According to HSE06, calcium metaniobate in Pbcn (remark: of the electrons alone, at long wavelengths) has an index of refraction of 2.02 and a n_max − n_min of 0.106. Experimentally, it has a refractive index of 2.08 (fersmite, at 589 nm, middle principal value, natural mineral, about 6 wt% rare-earth oxides and 2 wt% TiO2).
According to BLYP, hexagonal ReB2 in P63/mmc has a volume per atom of 9.5 Å³ per atom. Experiment gives ReB2 (P63/mmc) a volume of 9.08 Å³/atom (diffraction).
According to r2SCAN, lithium zinc phosphide in F-43m has an a of 5.705 Å. Experiment gives LiZnP (F-43m) a = 5.76 Å.
At the r2SCAN+U level, Mn3Ta2O8 in I41/a shows a volume per atom of 12.0 Å³ per atom. Measurements on it find a volume of 11.81 Å³/atom (100 K, diffraction).
At the revPBE level, A15 V3Ga in Pm-3n shows an a of 4.814 Å. Experiment gives it a = 4.82 Å (powder).
At the PET-OMat, Reuss's bound at 300 K, on a structure that the potential relaxed and DFT didn't level, uvarovite (Ca3Cr2Si3O12) shows a bulk modulus K of 134 GPa. Experiment gives it a bulk modulus of 162 GPa (uvarovite, powder, isothermal, static compression).
At the BLYP level, lithium hydride in Fm-3m shows a bulk modulus K of 35 GPa. When it is measured, the bulk modulus is 34.24 GPa (B1 (NaCl type)).
According to r2SCAN+D4, cubic cobalt diselenide has a ΔHf of -0.36 eV/atom. When it is measured, the formation enthalpy is -105.5 kJ/mol (298.15 K, selected mean of calorimetric and electrochemical cell values).
At the rVV10 level, half-Heusler ZrCoSb shows a polycrystalline shear modulus G of 74.1 GPa, an E_iso of 187 GPa, an isotropic Poisson ratio ν of 0.260, a c11 of 251 GPa, a c12 of 68.7 GPa and a c13 of 68.7 GPa. As measured, it has a Young's modulus of 207 GPa (sound velocities).
At the r2SCAN level, cubic cesium lead trichloride shows a ΔHf of -1.76 eV/atom.
According to SCAN, alpha-K2Hg3Sn2S8 has a volume per atom of 28.1 Å³ per atom. Measurements on it find a volume of 27.20 Å³/atom (293 K, diffraction).
According to vdW-DF2, GdRh2Si2 in I4/mmm (remark: in its own antiferromagnetic order) has a net magnetization of 0.00 μB per atom.